formula & space group & functional & bulk modulus [GPa] & measured \\
\hline
magnesium vanadium oxide (Mg$_2$VO$_3$) & P$\bar{3}$m1, no. 164 & DFT (r2SCAN) & 174 & - \\
titanium tungsten oxide (TiW$_3$O$_8$) & P3m1, no. 156 & r²SCAN+U & 209 & - \\
barium iridium oxide (Ba$_3$Ir$_2$O$_9$) & R3m, no. 160 & DFT (r2SCAN) & 72 & - \\
zinc arsenide (ZnAs) & Pbca, no. 61 & r²SCAN+rVV10 & 76 & - \\
titanium niobium sulfide (TiNbS$_3$) & P3m1, no. 156 & DFT (r2SCAN) & 42 & - \\
Pt4Ge3Sb2Te3 & P-1 & r²SCAN+rVV10 & 119 & - \\
titanium tin oxide (Ti$_5$Sn$_3$O$_{16}$) & P$\bar{4}$m2, no. 115 & r²SCAN+U & 185 & - \\
BeSnN2 & Pna21 & DFT (r2SCAN) & 169 & - \\
YBi2O4Cl & P4/mmm & r²SCAN+rVV10 & 83 & - \\
MgMn2O4 & I41/amd & r²SCAN+U & 145 & MgMn2O4 (tetragonal spinel, I41/amd): bulk modulus 156 GPa (high-pressure synchrotron powder XRD) \\
strontium ruthenium oxide (Sr$_3$RuO$_5$) & P4/mmm, no. 123 & DFT (r2SCAN) & 130 & - \\
RbTlCdSe3 & C2 & r²SCAN+rVV10 & 27 & - \\